Computed values

1. Sr4Sb6O19 in I23: r2SCAN meta-GGA bulk modulus B 94 GPa
2. Sc2GeSe in R-3m: r2SCAN meta-GGA bulk modulus B 80 GPa
3. CaBe8C3N2 in P-3m1: r2SCAN meta-GGA bulk modulus B 191 GPa
4. CaZr(AsO4)(PO4) in I-4m2: r2SCAN meta-GGA bulk modulus B 156 GPa
5. Ni2Pd4GaSi5 in Pmc21: r2SCAN meta-GGA bulk modulus B 164 GPa
6. AgGaO2 in Pna21: r2SCAN meta-GGA bulk modulus B 113 GPa; vs experimental value: AgGaO2 (3-layer polytype, R-3m): bulk modulus 169 GPa (powder, synchrotron XRD to 9.7 GPa)
7. CrNiPt2 in P4/mmm: r2SCAN meta-GGA bulk modulus B 219 GPa
8. FeW4(N2)2(N3)22Br in P1: r2SCAN+rVV10 bulk modulus B 12 GPa
9. Sm2HfN3 in P21/m: r2SCAN meta-GGA bulk modulus B 192 GPa
10. Mg2Be17 in R-3m: r2SCAN meta-GGA bulk modulus B 103 GPa
11. RbGaO2 in Pbca: r2SCAN meta-GGA bulk modulus B 69 GPa
12. vanadium diarsenide in C2/m: r2SCAN meta-GGA bulk modulus B 130 GPa